With r²SCAN, we obtain for SrCdSn2O6 in R3 a density of 6.41 g/cm³, an energy above competing phases of 31 meV/atom and a cohesive energy of 4.68 eV/atom.
With r2SCAN+U, we obtain for Na5Cr(PO4)2F2 in P-3 a density of 3.07 g/cm³ and an energy above competing phases of -11 meV/atom.
As measured, HgAl2S4 (I-4) has a volume of 22.07 Å³/atom (diffraction). Calculations on defect chalcopyrite HgAl2S4 with r2SCAN+rVV10 yield a volume of 22.3 Å³/atom.
Calculations on Pb2IBr2Cl in Pmc21 with r2SCAN+rVV10 yield a density of 6.64 g/cm³ and a cohesive energy of 3.06 eV/atom.
Calculations on MgB5 in C2/m with r²SCAN yield a density of 2.26 g/cm³, a cohesive energy of 5.39 eV/atom and a states at Fermi level of 0.118 per eV per atom.
Calculations on β-GaO(OH) in Pmn21 with r²SCAN yield a cooling rate of a hot electron by polar phonons of 15.730 eV/ps, a time between a hot electron's emissions of polar phonons of 4.7 fs, a mass of a hot electron of 0.327 mₑ and a difference 1/ε∞ − 1/ε0 behind the cooling of 0.1894.
Calculations on Li4AgH3 in P3m1 with r²SCAN yield a width of the clear window above the lowest plasmon of 0.00 eV, a width of the hyperbolic range of photon energy of 1.98 eV, a chroma C* of 37, a lightness L* of 72, a redness a* of -2 and a yellowness b* of 37.
Calculations on Ba2Pt in P-3m1 with r2SCAN+rVV10 yield a density of 5.83 g/cm³, an energy above competing phases of -18 meV/atom, a cohesive energy of 4.19 eV/atom and a states at Fermi level of 0.44 per eV per atom.
Calculations on ErGa3 in Pm-3m with a learned potential, Reuss's bound at 300 K, on a structure that the potential relaxed and DFT didn't yield a Reuss bulk modulus at 300 K by a learned potential of 71.1 GPa.
Calculations on Ca2Pb(TeO3)3 in P21/c with r2SCAN+rVV10 yield a density of 5.17 g/cm³, an energy above competing phases of 35 meV/atom and a cohesive energy of 4.56 eV/atom.
With r2SCAN+rVV10, we obtain for ZnGa2SiP4 in Pmc21 a formation energy of -0.45 eV/atom.
Calculations on La4PoO4Se in P4/mmm (temperature: 300) with Boltzmann equation in r2SCAN+rVV10 yield a mean lattice thermal conductivity at 300 K by the Boltzmann equation in r2SCAN of 6.20 W/(m K).
Calculations on Hf3AlN in Cmcm with PET-OMAD, quasi-harmonic to first order (on a structure that the potential relaxed and DFT didn't) yield a mean linear thermal expansion at 300 K by a learned potential of 7.5 10⁻⁶/K, a mean linear thermal expansion from 300 to 1000 K by a learned potential of 8.2 10⁻⁶/K, a mean Grüneisen parameter at 300 K by a learned potential of 1.38, a thermal expansion along a at 300 K by a learned potential of 1.1 10⁻⁶/K, a thermal expansion along b at 300 K by a learned potential of 10.9 10⁻⁶/K and a thermal expansion along c at 300 K by a learned potential of 10.5 10⁻⁶/K.
Calculations on Li2TeCl6 in P-31m with r²SCAN yield a volume of 22.6 Å³/atom.
Calculations on LiReO4 in I41/a with HSE06 yield a calculated least direct gap of 5.19 eV.
With r2SCAN+rVV10, we obtain for Ba2S3 in Ibam a magnetic moment of 0.00 μB/atom.